First-principles data

Stillinger-Weber (force field) run on Cd2HgZnS4 (Pm), -1.5% biaxial strain in the (001) plane finished: atomic volume = 23.2 Å3/atom
HSE run on IrGe (C2/m) finished: atomic volume = 15.8 Å3/atom; vs expt.: IrGe (Pnma): volume = 15.37 Å³/atom (diffraction)
LDA run on Ga3AlAs4 (Cm) finished: atomic volume = 22.2 Å3/atom
PET-MAD-S 1.6 (machine-learned potential) run on defect pyrochlore lead metastannate finished: atomic volume = 15.0 Å3/atom; vs expt.: volume = 15.39 Å³/atom (diffraction)
WC run on Sn2Cu5S7 (C2), +2.4% biaxial strain in the (100) plane finished: atomic volume = 19.7 Å3/atom; vs expt.: unstrained Sn2Cu5S7 (C2): volume = 19.59 Å³/atom (293 K, diffraction)
r²SCAN run on Mg2CdZnS4 (P3m1), P3m1 order with 40% unlike pairs finished: atomic volume = 22.5 Å3/atom
PET-OMat-S (machine-learned potential) run on Pb3Cd2S5 (I4/mmm), +1.5% biaxial strain in the (100) plane finished: atomic volume = 25.2 Å3/atom
HISS run on cubic perovskite BaMoO3 (Pm-3m) finished: atomic volume = 12.8 Å3/atom
PET-OMat-S (machine-learned potential) run on BaNiPb3 (I4mm) finished: atomic volume = 29.0 Å3/atom
HSE run on fluorite americium(IV) oxide, +0.75% biaxial strain in the (001) plane finished: atomic volume = 12.9 Å3/atom; vs expt.: unstrained AmO2 (Fm-3m): volume = 12.95 Å³/atom (diffraction)
r²SCAN run on Ca2InBi5 (I4/mmm) finished: atomic volume = 30.2 Å3/atom
SevenNet-0 (machine-learned potential) run on LaCu2Ga (P63/mmc) (remark: doubtful: it relaxed to a cell whose proportions differ from the given one's by over 8%) finished: atomic volume = 19.3 Å3/atom
r2SCAN+D3(BJ) run on C2H6Cd (P21/c), at 6 GPa finished: atomic volume = 7.7 Å3/atom; vs expt.: C2H6Cd (P21/c) at ambient pressure: volume = 11.16 Å³/atom (150 K, diffraction)
r2SCAN+D3(BJ) run on C2H12F6N2Si (bis(methylammonium) hexafluorosilicate) (C2/c) finished: atomic volume = 8.9 Å3/atom
r²SCAN run on LiSb3O4Cl2 (Amm2) finished: atomic volume = 16.5 Å3/atom
MACE-MPA-0+D3(BJ) (machine-learned potential) run on rutile-type silicon(IV) oxide finished: atomic volume = 8.0 Å3/atom; vs expt.: volume = 7.77 Å³/atom (300 K, diffraction)
PET-OMat-S (machine-learned potential) run on La2Au2CuPt3 (Cm) finished: atomic volume = 20.8 Å3/atom
GGA-PBEsol run on LiAlC4N4 (P-43m) finished: atomic volume = 21.0 Å3/atom
MACE-MPA-0 (machine-learned potential) run on In2MnZr2S6 (C2/m) finished: atomic volume = 24.3 Å3/atom
GGA-PBEsol run on TlSe-type InGaSe2, +2.4% uniaxial strain along [110] finished: atomic volume = 24.8 Å3/atom
BEEF-vdW run on Mg4RuZn3 (P4/mmm) finished: atomic volume = 17.6 Å3/atom
PET-OMat-S (machine-learned potential) run on Co4PdAl5 (P4/mmm) finished: atomic volume = 12.2 Å3/atom
HSE run on Ta5W4Ru (P4/mmm) finished: atomic volume = 16.5 Å3/atom
GGA-PBEsol run on La4O3 (I4/mmm) finished: atomic volume = 19.2 Å3/atom
MACE-MPA-0 (machine-learned potential) run on GaIn3N2Sb2 (Pm), +2.4% uniaxial strain along [001] (remark: doubtful: it relaxed to a cell whose proportions differ from the given one's by over 8%) finished: atomic volume = 24.4 Å3/atom
HSE run on MoP2 (molybdenum diphosphide) (Cmc21), +1.6% biaxial strain in the (001) plane finished: atomic volume = 14.7 Å3/atom
r²SCAN run on TaW3Pt2 (Cmmm) finished: atomic volume = 15.9 Å3/atom
LDA run on C20H10I8O4 (P-1) finished: atomic volume = 15.2 Å3/atom
GGA-PBEsol run on rocksalt vanadium(III) nitride (Fm-3m), at 16 GPa finished: atomic volume = 8.1 Å3/atom; vs expt.: VN (Fm-3m) at ambient pressure: volume = 8.77 Å³/atom (diffraction)
GGA-PBEsol run on UPdSb2 (P4/nmm) (remark: not the ground state) finished: atomic volume = 21.8 Å3/atom
rev-vdW-DF2 run on Sn3SSe5 (Cm) finished: atomic volume = 25.8 Å3/atom
GGA-PBEsol run on CoNi3Ge2Si2 (Amm2) finished: atomic volume = 11.9 Å3/atom